Calculated properties

* Ca3Ni8Pd in #166: r2SCAN atomic volume 14.7 Å^3/atom
* rock-salt cesium hydride in #225: r2SCAN calculated electronic band gap 2.68 eV; vs experiment: band gap = 4.4 eV (at zero pressure)
* Cs2HfF6 in P-3m1: r2SCAN atomic volume 19.5 Å^3/atom; vs experiment: volume = 19.65 Å³/atom (diffraction)
* Ir3S8 in #148: r2SCAN highest magnetic moment on any atom 0.22 μ_B, volume magnetization μ_0M 0.00 T, ferromagnetic stabilization energy relative to the lowest competing magnetic order -17 meV per magnetic atom
* Sn4TeSe3 in #6: HSE06 calculated lowest direct bandgap 1.05 eV
* CoNiSi in Pnma: r2SCAN magnetization M 0.21 μ_B/atom
* FeRu3Si4 in #123: r2SCAN (remark: the magnetic order is undecided) highest magnetic moment on any atom 0.71 μ_B, volume magnetization μ_0M 0.06 T, magnitude of the spin polarization at the Fermi level 27 %, ferromagnetic stabilization energy relative to the lowest competing magnetic order 1 meV per magnetic atom
* GaAs doped to 10^17 cm⁻³ with zinc, grown at 650 °C in 10^−1 bar of hydrogen with the anion chemical potential a fraction 0.4 of the way from the anion-poor to the anion-rich limit, and subsequently annealed at 550 °C: VASP (PBEsol with hybrid band edges) log10 of the hole concentration in cm⁻³ 16.98, acceptor level measured from the valence-band edge 0.0223 eV, dopant supersaturation -0.890 eV
* Cs2Pd3Hg4Bi in #166, (0001) facet: r2SCAN surface energy per unit area 0.07 J m-2
* Na8(O2)(PO4)2 in #2: PBEsol E_f -1.97 eV per atom
* 20% CuBr-alloyed CuI:Zn (N_Zn = 10^16.5 cm⁻³, T_growth = 350 °C, anion share = 0.81): VASP (PBEsol with hybrid band edges) log10 of the hole concentration in cm⁻³ 18.93, acceptor level measured from the valence-band edge 0.167 eV, base-10 logarithm of the compensating charge per cubic centimeter 18.41
* GdPtP in #187: r2SCAN highest magnetic moment on any atom 7.09 μ_B, volume magnetization μ_0M 1.45 T, magnitude of the spin polarization at the Fermi level 16 %, ferromagnetic stabilization energy relative to the lowest competing magnetic order 22 meV per magnetic atom
* aluminum-doped 4H-SiC with a doping concentration of 10^19 cm⁻³, annealed at 1200 °C after growth at 1800 °C, an anion share of 1 and a hydrogen pressure of 10^−1 bar: our DFT code (r2SCAN) (remark: hydrogen from H2 or its compound with the anion, whichever gives it the lower chemical potential) log10 of the hole concentration in cm⁻³ 18.25, acceptor level measured from the valence-band edge 0.160 eV, base-10 logarithm of the compensating charge per cubic centimeter 12.61, dopant supersaturation -1.03 eV
* CsBa4Pt4Au in #36, spin-unpolarized: PBE E_f -0.65 eV per atom
* La5Si3 in #140: PBE E_f -0.60 eV per atom
* chalcopyrite ZnSiAs2 in I-42d: HSE06+D3 magnetization M 0.00 μ_B/atom